Simulation summary

compound  space group  system  functional  result  measured
Ga16Co15Lu  Fm-3m  -  r²SCAN  density ρ 9.26 g/cm³; cohesive energy of the solid 3.92 eV per atom; Fermi-level density of states 0.189 per eV per atom  -
(110) PbHgCd4O10B2 surface  Pnma  -  r²SCAN  IP 5.99 eV  -
(0001) Mg7Y2 surface  R3m  -  r²SCAN  surface energy σ 0.76 J/m^2  -
VZr2ScN4  I4/mmm  compare: mixture  RPBE  GGA-RPBE energy gap 0.00 eV  -
(0001) GaSr3N3 surface  P6_3/m  -  r2SCAN+rVV10  surface energy σ 0.72 J/m^2  -
Be6BPO4N4  Pmn2_1  -  r2SCAN+rVV10  Fröhlich hole–LO-phonon coupling constant α 1.98; Fröhlich polaron binding energy for holes 278.1 meV; Fröhlich polaron mass for holes 2.552 m_e; static dielectric constant used in the polaron calculation 7.6; average LO phonon energy 137 meV  -
hafnium diantimonide  I4/mcm  -  r2SCAN+rVV10  magnetization M 0.00 μB per atom  -
(010) Sn23Sr7Sb2O32 surface  P1  -  r²SCAN  surface energy σ 0.32 J/m^2  -
barium disilicate  P3_121  -  r²SCAN  formation energy per atom -3.09 eV per atom  BaSi2O5 (Pnma): formation enthalpy -609 kcal/mol, or -3.301 eV/atom (298 K)
barium monosilicide  Cmcm  -  r²SCAN  formation energy per atom -0.53 eV per atom  formation enthalpy -100.2 kJ/mol (powder, Knudsen effusion vapour pressures)
In2YSbO7  Cmcm  -  DD-r2SCANH with spin-orbit coupling  calculated band gap Eg 4.36 eV  -
TlY5Al12N18  Cm  -  r2SCANh  bandgap calculated with spin–orbit coupling (SOC) 3.06 eV; density ρ 4.58 g/cm³; decomposition energy (negative if stable) 137 meV per atom  -